Computed values

According to r2SCAN, Li5NCl2 (P-3m1) (remark: without LO-TO splitting) has a highest optical phonon frequency at Γ of 663 cm⁻¹.
At the r2SCAN level, K2Se3 (Cmc2_1) (remark: without LO-TO splitting) shows a highest optical phonon frequency at Γ of 251 cm⁻¹.
According to r2SCAN, UTiNb2O10 (Fddd) (remark: without LO-TO splitting) has a highest optical phonon frequency at Γ of 985 cm⁻¹.
At the r²SCAN+D4 level, ScOF (Pmmn) (remark: without LO-TO splitting) shows a highest optical phonon frequency at Γ of 622 cm⁻¹.
At the PBEsol level, TiRuTe (F-43m) (remark: without LO-TO splitting) shows a highest optical phonon frequency at Γ of 236 cm⁻¹.
At the r2SCAN level, zircon-type HfSiO4 (remark: without LO-TO splitting) shows a highest optical phonon frequency at Γ of 1026 cm⁻¹. As measured, it has a highest zone-centre phonon of 1022 cm⁻¹ (powder, Raman spectroscopy).
According to r2SCAN, LiSrIBr2 (P63/mmc) (remark: without LO-TO splitting) has a highest optical phonon frequency at Γ of 291 cm⁻¹.
According to r²SCAN+rVV10, Li2Si7O15 (Aem2) (remark: without LO-TO splitting) has a highest optical phonon frequency at Γ of 1259 cm⁻¹.